DFT results

compound & symmetry & system & method & remark & result & experimental value \\
\hline
rutile TiO2 with 1 Sn for Ti in 8 formula units & - & (101) film clamped to the lattice of RuO2, space group P-1, the ideal rutile cell's axes & r²SCAN+rVV10 & not checked against measurements; for one orientation of the dopants & lattice constant a 4.617 Å; lattice constant b 4.466 Å; lattice constant c 2.997 Å; volume per formula unit 30.89 Å³; largest deviation of a cell angle from 90° 1.5 degrees & - \\
rock-salt Al0.83Sc0.17N doped with 16.7 at.% In (cation basis) & - & fully relaxed, single Al32Sc8In8N48 SQS & DFT-LDA & not checked against measurements & lattice constant a 4.212 Å & - \\
Pca2_1 ZrO2:Sc with 6.25% Sc on the cation sublattice and 1.56% compensating plus 1.56% uncompensated V_O on the O sublattice & - & fully relaxed, single Zr30Sc2O62 SQS & r²SCAN+rVV10 & not checked against measurements & lattice constant a 5.256 Å; lattice constant b 5.057 Å; lattice constant c 5.087 Å & - \\
rutile TiO2 codoped with 2 Zn_Ti and 4 Ta_Ti per 12 f.u. & - & lowest arrangement found, stress-free, space group Cmm2, the ideal rutile cell's axes a ≤ b & DFT-LDA & not checked against measurements & lattice constant a 4.621 Å; lattice constant b 4.621 Å; lattice constant c 2.995 Å; volume per formula unit 31.98 Å³; largest deviation of a cell angle from 90° 0.2 degrees & - \\
wurtzite GaN with 2.08% Li and 4.17% Hf on the cation sublattice & - & fully relaxed, single Ga45Hf2LiN48 SQS & GGA-PBEsol & not checked against measurements & lattice constant a 3.200 Å; lattice constant c 5.193 Å & - \\
yttrium-doped HfO2 in the polar Pca2_1 phase, Y on 6.25% of cation sites with compensating V_O on 1.56% of O sites & - & (111) growth plane, +2% biaxial strain, disorder represented by a single quasi-random Hf30Y2O63 supercell & r²SCAN+rVV10 & not checked against measurements & lattice constant a 5.287 Å; lattice constant b 5.077 Å; lattice constant c 5.107 Å & - \\
Sc-substituted GaN in the layered hexagonal phase, kept flat, with Sc at 8.33% cation-site occupancy & - & 0% biaxial strain relative to the wurtzite phase's (0001) plane, one Ga44Sc4N48 SQS cell & r²SCAN & not checked against measurements & lattice constant a 3.212 Å; lattice constant c 5.085 Å & - \\
sphalerite-type Al0.75Sc0.25N with 18.8% Mg occupancy of the cation sites and a compensating vacancy fraction of 6.25% on the N sites & - & fully relaxed, single Al27Sc12Mg9N45 SQS & GGA-PBEsol & not checked against measurements & lattice constant a 4.584 Å & - \\
cubic zinc-blende GaN with 37.5% of the cations substituted by Sc & - & fully relaxed, single Ga30Sc18N48 SQS & GGA-PBEsol & - & lattice constant a 4.629 Å & - \\
wurtzite GaN with 16.7% Mg and 16.7% Hf on the cation sublattice & - & fully relaxed, single Ga32Mg8Hf8N48 SQS & GGA-PBEsol & not checked against measurements & lattice constant a 3.282 Å; lattice constant c 5.218 Å & - \\
rocksalt titanium monocarbide & - & - & r²SCAN & - & lattice constant a 4.3276 Å & a = 4.328 Å (face-centred cubic) \\
Sr2Pt2Cd & Immm & axes a < b < c & r²SCAN & - & lattice constant a 4.545 Å; lattice constant b 5.972 Å; lattice constant c 9.172 Å & a = 4.56, b = 5.935, c = 9.187 Å (293 K, diffraction, on the paper's own axes) \\